Calculated properties

alpha-ditantalum carbide in P-3m1, trigonal
functional: GGA-PBEsol
intrinsic (phonon-limited) resistivity along the easy transport direction at 300 K: 12.94 μΩ cm
maximum-to-minimum directional resistivity ratio: 1.23
phonon contribution to the electrical resistivity at 77 K (Ziman formula): 1.99 μΩ cm
phonon-limited TCR at 300 K: 0.40 % per K
τ_Drude(300 K): 26.1 fs
plasma frequency (PBEsol): 3.56 eV

LiPd in P-6m2
functional: r²SCAN
intrinsic (phonon-limited) resistivity along the easy transport direction at 300 K: 2.24 μΩ cm

tetragonal Sc-Ag compound ScAg₂ in I4/mmm, tetragonal
functional: GGA-PBEsol
intrinsic (phonon-limited) resistivity along the easy transport direction at 300 K: 9.01 μΩ cm
maximum-to-minimum directional resistivity ratio: 1.09
phonon contribution to the electrical resistivity at 77 K (Ziman formula): 1.55 μΩ cm
phonon-limited TCR at 300 K: 0.36 % per K
τ_Drude(300 K): 27.6 fs
plasma frequency (PBEsol): 4.37 eV

rhombohedral Th₂PPo in R-3m, rhombohedral
functional: GGA-PBEsol
intrinsic (phonon-limited) resistivity along the easy transport direction at 300 K: 18.73 μΩ cm
maximum-to-minimum directional resistivity ratio: 8.68
phonon contribution to the electrical resistivity at 77 K (Ziman formula): 5.39 μΩ cm
phonon-limited TCR at 300 K: 0.35 % per K
τ_Drude(300 K): 14.2 fs
plasma frequency (PBEsol): 3.60 eV

cubic Rh₂P (dirhodium phosphide) in Fm-3m, cubic
functional: GGA-PBEsol
intrinsic (phonon-limited) resistivity along the easy transport direction at 300 K: 3.88 μΩ cm
maximum-to-minimum directional resistivity ratio: 1.00
phonon contribution to the electrical resistivity at 77 K (Ziman formula): 0.50 μΩ cm
phonon-limited TCR at 300 K: 0.383 % per K
τ_Drude(300 K): 27.2 fs
plasma frequency (PBEsol): 6.81 eV

fluorite-type Sn₂Pt
functional: GGA-PBEsol
intrinsic (phonon-limited) resistivity along the easy transport direction at 300 K: 11.81 μΩ cm
maximum-to-minimum directional resistivity ratio: 1.00
phonon contribution to the electrical resistivity at 77 K (Ziman formula): 2.46 μΩ cm
phonon-limited TCR at 300 K: 0.34 % per K
τ_Drude(300 K): 12.0 fs
plasma frequency (PBEsol): 5.87 eV

delta-yttrium(II) hydride
functional: GGA-PBEsol
intrinsic (phonon-limited) resistivity along the easy transport direction at 300 K: 12.83 μΩ cm
maximum-to-minimum directional resistivity ratio: 1.00
phonon contribution to the electrical resistivity at 77 K (Ziman formula): 1.65 μΩ cm
phonon-limited TCR at 300 K: 0.416 % per K
τ_Drude(300 K): 17.7 fs
plasma frequency (PBEsol): 4.64 eV
experiment: YH2 (Fm-3m): plasma energy = 4.45 eV (film, ellipsometry)

CrB-type strontium monosilicide
functional: GGA-PBEsol
intrinsic (phonon-limited) resistivity along the easy transport direction at 300 K: 22.47 μΩ cm
maximum-to-minimum directional resistivity ratio: 3.56
phonon contribution to the electrical resistivity at 77 K (Ziman formula): 5.11 μΩ cm
phonon-limited TCR at 300 K: 0.38 % per K
τ_Drude(300 K): 19.4 fs
plasma frequency (PBEsol): 2.56 eV

tetragonal titanium molybdenum ruthenium boride (Ti₄MoRuB₄) in P4/m, tetragonal
functional: r²SCAN
intrinsic (phonon-limited) resistivity along the easy transport direction at 300 K: 7.35 μΩ cm
maximum-to-minimum directional resistivity ratio: 3.60
phonon-limited resistivity at 77 K from the Ziman formula (r2SCAN): 0.74 μΩ cm
temperature coefficient of the phonon-limited resistivity at 300 K in r2SCAN: 0.457 % per K
electron transport lifetime τtr at 300 K (Drude model, r2SCAN): 24.7 fs
r2SCAN plasma frequency: 3.74 eV

Sr2N in R-3m
functional: GGA-PBEsol
intrinsic (phonon-limited) resistivity along the easy transport direction at 300 K: 6.48 μΩ cm
maximum-to-minimum directional resistivity ratio: 10.65
phonon contribution to the electrical resistivity at 77 K (Ziman formula): 1.25 μΩ cm
phonon-limited TCR at 300 K: 0.38 % per K
τ_Drude(300 K): 81.6 fs
plasma frequency (PBEsol): 2.54 eV

tetragonal strontium platinum hydride (Sr₂PtH₄) in I4/mmm, tetragonal
functional: GGA-PBEsol
intrinsic (phonon-limited) resistivity along the easy transport direction at 300 K: 25.20 μΩ cm
maximum-to-minimum directional resistivity ratio: 2.08
phonon contribution to the electrical resistivity at 77 K (Ziman formula): 4.13 μΩ cm
phonon-limited TCR at 300 K: 0.468 % per K
τ_Drude(300 K): 20.1 fs
plasma frequency (PBEsol): 2.83 eV

tetragonal Os-Au-Ga-Al compound Os₂Au₃GaAl₂ in P4/mmm, tetragonal
functional: GGA-PBEsol
intrinsic (phonon-limited) resistivity along the easy transport direction at 300 K: 8.82 μΩ cm
maximum-to-minimum directional resistivity ratio: 3.19
phonon contribution to the electrical resistivity at 77 K (Ziman formula): 2.21 μΩ cm
phonon-limited TCR at 300 K: 0.353 % per K
τ_Drude(300 K): 13.5 fs
plasma frequency (PBEsol): 5.63 eV

orthorhombic Na-Tl compound Na₂Tl in Cmcm, orthorhombic
functional: GGA-PBEsol
intrinsic (phonon-limited) resistivity along the easy transport direction at 300 K: 24.55 μΩ cm
maximum-to-minimum directional resistivity ratio: 2.70
phonon contribution to the electrical resistivity at 77 K (Ziman formula): 8.34 μΩ cm
phonon-limited TCR at 300 K: 0.34 % per K
τ_Drude(300 K): 7.6 fs
plasma frequency (PBEsol): 4.28 eV

NaOs2Si2 in I4/mmm
functional: GGA-PBEsol
intrinsic (phonon-limited) resistivity along the easy transport direction at 300 K: 13.12 μΩ cm
maximum-to-minimum directional resistivity ratio: 9.38
phonon contribution to the electrical resistivity at 77 K (Ziman formula): 2.83 μΩ cm
phonon-limited TCR at 300 K: 0.38 % per K
τ_Drude(300 K): 16.5 fs
plasma frequency (PBEsol): 3.99 eV

trigonal Sc₂NCl₂ in P-3m1, trigonal
functional: r²SCAN
intrinsic (phonon-limited) resistivity along the easy transport direction at 300 K: 26.98 μΩ cm
maximum-to-minimum directional resistivity ratio: 80.78
phonon-limited resistivity at 77 K from the Ziman formula (r2SCAN): 2.62 μΩ cm
temperature coefficient of the phonon-limited resistivity at 300 K in r2SCAN: 0.44 % per K
electron transport lifetime τtr at 300 K (Drude model, r2SCAN): 11.2 fs
r2SCAN plasma frequency: 3.29 eV

trigonal Li-Pd-Ag compound Li₃Pd₂Ag in P-3m1, trigonal
functional: r²SCAN
intrinsic (phonon-limited) resistivity along the easy transport direction at 300 K: 2.79 μΩ cm
maximum-to-minimum directional resistivity ratio: 7.61
phonon-limited resistivity at 77 K from the Ziman formula (r2SCAN): 0.65 μΩ cm
temperature coefficient of the phonon-limited resistivity at 300 K in r2SCAN: 0.371 % per K
electron transport lifetime τtr at 300 K (Drude model, r2SCAN): 29.2 fs
r2SCAN plasma frequency: 6.54 eV

antiperovskite SnFe₃N in Pm-3m, cubic
functional: GGA-PBEsol
intrinsic (phonon-limited) resistivity along the easy transport direction at 300 K: 132.45 μΩ cm
average phonon-limited current spin polarization: 44 %
magnitude of the average transport spin polarization (electron–phonon scattering only): 44 %
max. current spin polarization P_max over all directions (e–ph scattering only): 44 %

TiWRe2 in Fm-3m
functional: GGA-PBEsol
intrinsic (phonon-limited) resistivity along the easy transport direction at 300 K: 9.74 μΩ cm
maximum-to-minimum directional resistivity ratio: 1.00
phonon contribution to the electrical resistivity at 77 K (Ziman formula): 1.19 μΩ cm
phonon-limited TCR at 300 K: 0.378 % per K
τ_Drude(300 K): 27.6 fs
plasma frequency (PBEsol): 4.27 eV

tetragonal Pt-Zn compound Pt₂Zn in I4/mmm, tetragonal
functional: r²SCAN
intrinsic (phonon-limited) resistivity along the easy transport direction at 300 K: 3.53 μΩ cm
maximum-to-minimum directional resistivity ratio: 1.89
phonon-limited resistivity at 77 K from the Ziman formula (r2SCAN): 0.82 μΩ cm
temperature coefficient of the phonon-limited resistivity at 300 K in r2SCAN: 0.348 % per K
electron transport lifetime τtr at 300 K (Drude model, r2SCAN): 20.1 fs
r2SCAN plasma frequency: 7.62 eV

hexagonal Cs-Y-Hg compound CsYHg₄ in P6/mmm, hexagonal
functional: r²SCAN
intrinsic (phonon-limited) resistivity along the easy transport direction at 300 K: 65.77 μΩ cm
maximum-to-minimum directional resistivity ratio: 8.76
phonon-limited resistivity at 77 K from the Ziman formula (r2SCAN): 21.95 μΩ cm
temperature coefficient of the phonon-limited resistivity at 300 K in r2SCAN: 0.34 % per K
electron transport lifetime τtr at 300 K (Drude model, r2SCAN): 5.7 fs
r2SCAN plasma frequency: 3.04 eV

hexagonal hafnium vanadium gallium carbide (HfVGaC) in P-6m2, hexagonal
functional: GGA-PBEsol
intrinsic (phonon-limited) resistivity along the easy transport direction at 300 K: 46.49 μΩ cm
maximum-to-minimum directional resistivity ratio: 1.86
phonon contribution to the electrical resistivity at 77 K (Ziman formula): 8.08 μΩ cm
phonon-limited TCR at 300 K: 0.38 % per K
τ_Drude(300 K): 10.1 fs
plasma frequency (PBEsol): 2.97 eV

GaZr2GeTe2 in P-4m2
functional: r²SCAN
intrinsic (phonon-limited) resistivity along the easy transport direction at 300 K: 18.35 μΩ cm
maximum-to-minimum directional resistivity ratio: 3.39
phonon-limited resistivity at 77 K from the Ziman formula (r2SCAN): 3.74 μΩ cm
temperature coefficient of the phonon-limited resistivity at 300 K in r2SCAN: 0.36 % per K
electron transport lifetime τtr at 300 K (Drude model, r2SCAN): 17.5 fs
r2SCAN plasma frequency: 3.42 eV

hexagonal Ba-Sn compound BaSn₃ in P6₃/mmc, hexagonal
functional: GGA-PBEsol
intrinsic (phonon-limited) resistivity along the easy transport direction at 300 K: 14.13 μΩ cm
maximum-to-minimum directional resistivity ratio: 5.70
phonon contribution to the electrical resistivity at 77 K (Ziman formula): 6.97 μΩ cm
phonon-limited TCR at 300 K: 0.34 % per K
τ_Drude(300 K): 5.9 fs
plasma frequency (PBEsol): 5.16 eV

tetragonal ytterbium copper silicide (YbCu₂Si₂) in I4/mmm, tetragonal
functional: GGA-PBEsol
intrinsic (phonon-limited) resistivity along the easy transport direction at 300 K: 6.64 μΩ cm
maximum-to-minimum directional resistivity ratio: 1.36
phonon contribution to the electrical resistivity at 77 K (Ziman formula): 1.14 μΩ cm
phonon-limited TCR at 300 K: 0.383 % per K
τ_Drude(300 K): 26.8 fs
plasma frequency (PBEsol): 4.76 eV